Calculated properties

LDA run on ordered AlTe0.5Se0.25S0.25 [#156], with the lattice vectors of Ga4Te2SeS finished: calculated energy gap = 0.63 eV
PBE run on CoFe2Pd [#187] finished: calculated energy gap = 0.00 eV
revPBE run on sodium lanthanum sulfide [#166] finished: calculated energy gap = 2.60 eV
HSE06 run on ordered Ba0.75Sr0.25Zr0.5Hf0.5O3 [#107] finished: calculated energy gap = 4.91 eV
r2SCAN run on ordered Hf0.5Zr0.25Ti0.25N [#12], [001]–[010] shear strain: +3% finished: calculated energy gap = 0.00 eV
HSE06@PBE run on Zr3GeO8 [#121] finished: calculated energy gap = 6.10 eV
LDA run on In2NiCo [#123], +1% (100) biaxial strain finished: calculated energy gap = 0.00 eV
PBE run on Cd2Ba3As4 [#12], uniaxial ε_[010] = -3.6%, ε⊥ = 0 finished: calculated energy gap = 0.00 eV
mBJ run on Al2Ga3InN6 [#8], +2% (001) biaxial strain finished: calculated energy gap = 2.66 eV
PBEsol run on AlGaInAs3 [#156] (remark: doubtful: the gap is so narrow that the bands may be crossed or inverted) finished: calculated energy gap = 0.11 eV
PBE0@PBE run on K2SeO [#186], -1.6% strain applied along the [0001] axis finished: calculated energy gap = 3.01 eV
PBE+D3(BJ) run on Sn3S5Se [#156], +0.75% (0001) biaxial strain finished: calculated energy gap = 0.84 eV
PBEsol run on NbKH3 [#221], +1% (111) biaxial strain finished: calculated energy gap = 0.00 eV
PBE0@PBE run on 2H-silicon carbide, +2.4% (10-10) biaxial strain finished: calculated energy gap = 3.65 eV [expt.: unstrained SiC (2H, P63mc): band gap = 3.3 eV (298 K, indirect, approximate)]
PBE run on CdPbSe2 [#156] finished: calculated energy gap = 0.98 eV
SCAN run on PbFe2OS2 [Pmmn], on the lattice of BaFe2OS2 finished: calculated energy gap = 0.00 eV
revTPSS run on NiPtGeSi [#11] finished: calculated energy gap = 0.00 eV
r²SCAN+SOC run on ordered Sn0.7Si0.3 [#44], +2% (001) biaxial strain finished: calculated energy gap = 0.00 eV
PBEsol+SOC run on Sn2CuAu [#164], +3.6% strain applied along the [0001] axis finished: calculated energy gap = 0.00 eV
rev-vdW-DF2+U run on SiWO5 [I4mm], at 9 GPa finished: calculated energy gap = 1.72 eV
PBE run on RuCoInAl [P4mm] finished: calculated energy gap = 0.00 eV
PBEsol run on NbZr2CN2 [Immm], on the lattice of HfZr2CN2 finished: calculated energy gap = 0.00 eV
TPSS run on ZrTi3O8 [Cm] finished: calculated energy gap = 2.38 eV
GW (G₀W₀@PBE) run on Al3BN4 [#156], pressurized to 2 GPa finished: calculated energy gap = 6.08 eV
HSE06@PBE run on B2NP [P-6m2] finished: calculated energy gap = 0.76 eV
MS2 run on Fe2Co5Ni [P4/mmm], +2% uniaxial strain along [001] finished: calculated energy gap = 0.00 eV
GW (G₀W₀@PBE) run on boron nitride [#42], -1.2% strain applied along the [100] axis finished: calculated energy gap = 4.97 eV [expt.: unstrained BN (hexagonal, P63/mmc): band gap = 5.97 eV (single crystal)]
rev-vdW-DF2 run on CdBa2B6O12 [#148] finished: calculated energy gap = 4.21 eV [expt.: band gap = 4.59 eV (powder, UV-vis-NIR diffuse reflectance)]
PBEsol run on ordered AlP0.6As0.4 [#160] finished: calculated energy gap = 1.22 eV
HSE03 run on TaK2SbO6 [#123] finished: calculated energy gap = 1.98 eV
HSE06@PBE run on ordered MgSi0.5Ge0.5N2 [#7], +1.5% equibiaxial strain in (010), other strain components zero finished: calculated energy gap = 4.57 eV
HSE06 run on Pb2SSe [P4mm] finished: calculated energy gap = 0.64 eV [expt.: PbS0.5Se0.5 (alloy, Fm-3m): band gap = 0.33 eV (300 K)]